Computed values

GaAl2PN2 [Cm] | GGA-PBE | m_e* 0.32 m_0
hexagonal YGa2 [P6/mmm] | PET-OMAD-S (machine-learned potential) | cell volume per atom 20.2 Å^3/atom; vs measured: volume 21.05 Å³/atom (diffraction)
tetragonal TiHfCN [P4/mmm] | DFT-LDA | ΔE_f -1.60 eV/atom
hexagonal TiTaCu2 [P-6m2] | r2SCAN+SOC | ΔE_f 0.23 eV/atom
cubic KI [Fm-3m] | DFT-LDA | theoretical VBM–CBM gap 3.65 eV; vs measured: band gap 6.34 eV (rock salt, mostly low-temperature values)
tetragonal Mo2N [P4_2/mnm] | GGA-PBEsol | average DOS within approximately ±0.2 eV of the Fermi level 0.701 states/eV per atom | polarization-averaged intraband plasma energy 4.090 eV | intraband plasma frequency ω_p (E ∥ ab) 3.621 eV | Drude plasma energy ħω_p along the c axis 4.896 eV | orientation-averaged ρλ product 10.76 10⁻¹⁶ Ω m² | basal-plane ρλ 13.53 10⁻¹⁶ Ω m²
lime (CaO), at 16 GPa | DFT-LDA | B_0 198 GPa; vs measured: CaO (Fm-3m) at ambient pressure: bulk modulus 112.5 GPa (adiabatic)
cubic Pt3Cd [Pm-3m] | GGA-PBEsol | cell volume per atom 15.8 Å^3/atom